Calculated properties

GGA-PBEsol predicts that GaCu2BTe4 in No. 82 (+1% uniaxial strain along [100], other dimensions held) (remark: without LO-TO splitting) has an ω_max(Γ) of 486 1/cm.
GGA-PBEsol gives Al2CuNiPt2Ti2 in No. 115 (at 10 GPa) a lowest optical phonon frequency at Γ (imaginary shown as negative) of 32.79 1/cm.
SCAN+rVV10 gives ordered Mg2Ta0.5Nb0.5N3 in No. 8 (at 5 GPa) a calculated energy band gap of 2.06 eV.
rev-vdW-DF2 predicts that Al2SSe2 in No. 109 has a calculated minimum direct band gap of 2.425 eV.
SevenNet-l3i5+D3(BJ) (machine-learned potential) predicts that HgBa2O2Br2 in No. 12 (+1.2% uniaxial strain along [001]) has an elastic strain energy of 0.468 meV atom⁻¹ and a uniaxial normal stress (compression negative) of 0.467 GPa.
GGA-PBEsol predicts that YTi2Ru3 in P4/mmm has a c33 of 316.5 GPa, a c44 of 62.32 GPa, a ν_VRH of 0.313, a speed of sound (longitudinal, polycrystalline) of 5.810 km s⁻¹, a vt (polycrystal) of 3.033 km s⁻¹ and an elastic-constant Debye temperature TD of 403.9 K.
GGA-PBEsol predicts that Sc3Se2S2 in C2/m (+3% biaxial strain in the (001) plane, other dimensions held) (remark: without LO-TO splitting) has an ω_max(Γ) of 293 1/cm.
r²SCAN gives CsCl-type RuV (+4.5% uniaxial strain along [111]) an atomic volume of 13.5 Å3/atom. Experimentally, unstrained RuV (Pm-3m) has a volume of 13.37 Å³/atom (diffraction).
optB88-vdW gives ZnBeO2 in No. 122 a calculated minimum direct band gap of 2.901 eV.
r²SCAN predicts that BaMg2InGa in Fmm2 has an atomic volume of 27.8 Å3/atom.
LAK predicts that HfTaNi4Si4 in Cmmm has a calculated energy band gap of 0.00 eV.
LDA predicts that SnSe2 in P63/mmc has a reflectance (589 nm) of 36.07 %, a refractive index n (λ = 589 nm) of 2.110, a refractive index n (λ = 193 nm) of 0.876 and a k at 193 nm of 2.259. When SnSe2 (P-3m1) is measured, the refractive index is 2.88 (along c).
GGA-PBEsol gives WAs2 in No. 181 (on the lattice of TaAs2) an average nearest-neighbor distance of 2.775 Å and a mean distance d_avg of the 10 nearest atoms from the W site of 2.793 Å.
rev-vdW-DF2 predicts that W5Nb2 in No. 166 has an average DOS within approximately ±0.2 eV of the Fermi level of 0.407 states/eV per atom.
GGA-PBEsol gives ScKSeTe in No. 160 an atomic volume of 28.1 Å3/atom.
TPSS gives CuFeN in No. 129 a magnetization M of 0.95 μ_B/atom.